Computed values

| compound | space group | case | theory | remark | result | experimental value |
|---|---|---|---|---|---|---|
| NiFe | P2/m, #10 | - | EAM (force field) | - | volume 10.5 Å³ per atom | NiFe (P4/mmm): volume 11.49 Å³/atom (diffraction) |
| Mg2SSe | C2/m, #12 | neutral vacancy on the Se sublattice (V_Se), in-plane biaxial strain of -2.4%, (11-20) orientation (pseudocubic {110}), 72-atom simulation cell, elemental phases as reference | PET-MAD-S 1.6 (machine-learned potential) | - | formation energy 2.99 eV | - |
| NiSi | - | (001) film, about 8 Å thick, with Ge for the outermost Si | LDA | - | theoretical band gap 0.00 eV | - |
| (100) Li2CaSiO4 surface | I-42m, #121 | slab thickness = 10.1 Å | HSE06@PBE | doubtful: the cell may not be fully relaxed | theoretical smallest direct gap 5.585 eV | - |
| Sb2Se3 | Pnma, #62 | free-standing 2D crystal, 2L | PBE0@PBE | - | theoretical band gap 1.82 eV | bulk Sb2Se3 (Pnma): band gap 1.2 eV (300 K) |
| MoCo | P4/mmm, #123 | - | AM05 | doubtful: it includes the strain energy of another functional's geometry | formation energy 0.00 eV per atom | - |
| (100) RbCuTe surface | P4/nmm, #129 | slab thickness = 11.8 Å | r²SCAN | doubtful: it includes the strain energy of another functional's geometry | surface energy 0.18 J/m² | - |
| HfSnO4 | Cmmm | (010) surface, 10.3 Å film | MACE-MPA-0 (machine-learned potential) | - | surface energy 1.13 J/m² | - |
| (10-10) ZrN surface | P63/mmc, #194 | slab thickness = 5.5 Å | GGA-PBEsol | - | surface energy 1.65 J/m² | - |
| (110) L21 MnCo2Sb surface | - | slab thickness = 8.4 Å | r2SCAN+rVV10 | doubtful: it includes the strain energy of another functional's geometry | surface energy 1.95 J/m² | - |
| 2H beta-GaSe | - | free-standing 2D crystal, 3L | LDA | - | hole mass (harmonic mean over directions) 2.776 m_e | - |
| GaInO3 | Cm, #8 | - | GGA-PBEsol | - | volume 12.0 Å³ per atom | GaInO3 (P63/mmc): volume 11.42 Å³/atom (diffraction) |